DFT results

With r2SCAN50, we obtain for BeMg₅S₃Te₃ (space group Cm, no. 8) a median energy of optical transitions of 8.923 eV.

Calculations on TiN (space group Pm3̄m, no. 221) with GGA-PBEsol yield a V/N of 11.4 Å3/atom. Experiment gives TiN (Fm-3m) a volume of 9.49 Å³/atom (diffraction).

Calculations on silver at the mercury position (Ag_Hg) (next to 1 Se and 3 Te) in Hg₂Cd₄Se₃Te₃ (space group P3m1, no. 156) (1 of 6 replaced) with HSE yield a calculated maximum gap around the Fermi energy of 0.384 eV and a calculated ε(lowest unoccupied) − ε(highest occupied) of 0.000 eV.

Calculations on Ga₂Ag₃Sr (space group C2/m, no. 12) with r2SCAN+D4 yield a density of states within about 0.4 eV of the Fermi energy of 0.423 states/eV per atom.

With r²SCAN, we obtain for the (1 1 0) surface plane of Nb₅Te₄ (space group I4/m, no. 87) (14.5 Å thin film) a ⟨d_NN⟩ of 2.787 Å, a height difference between the highest and lowest nuclei in the film of 12.45 Å and a minimum interatomic distance of 2.647 Å.

Calculations on a neutral silicon vacancy defect (v_Si) (site 2 of 4) in Ge₅Si₂ (space group Cm, no. 8) (Ge-rich limit, 42-atom supercell) with GGA-PBEsol (remark: doubtful) yield a formation energy of 2.43 eV.

Calculations on the (100) surface of MnPtCu2 (space group I4/mmm) (3.7 Å film) with r²SCAN (remark: doubtful) yield a density of states within about 0.2 eV of the Fermi energy of 0.349 states/eV per atom and a degree of spin polarisation around E_F of 4.50 %.

Calculations on a neutral cobalt-on-nickel antisite defect (Co_Ni) (site 2 of 3) in Ni₂Pt₃Co (space group C2/m, no. 12) (supercell size: 36 atoms) with r²SCAN yield an average nearest-neighbor outward relaxation at the defect site of -0.002 Å and a max. displacement of host atoms of 0.021 Å.